First-principles data

Task: estimate the HSE06 result for InGaB2As4 (P1).
Answer: theoretical largest E_g near the Fermi energy 0.817 eV and theoretical occupied-unoccupied gap 0.817 eV

Q: What does rev-vdW-DF2 give for a P_Te center (site 4 of 4) in Mo3WS4Te4 (Cm, #8) (1 out of 16)?
A: The theoretical largest E_g near the Fermi energy is 0.261 eV and the theoretical occupied-unoccupied gap is 0.000 eV.

Q: What does GW (G₀W₀@r²SCAN) give for chalcopyrite magnesium silicon arsenide (I-42d, #122)?
A: The theoretical largest E_g near the Fermi energy is 1.787 eV and the theoretical occupied-unoccupied gap is 1.787 eV.
Experimentally, it has a band gap of 1.83 eV.

Q: What does PBEsol+D3(BJ) give for a neutral P vacancy in Na4Ag2PSb (Amm2) (32-atom cell)?
A: The theoretical largest E_g near the Fermi energy is 0.473 eV and the theoretical occupied-unoccupied gap is 0.000 eV.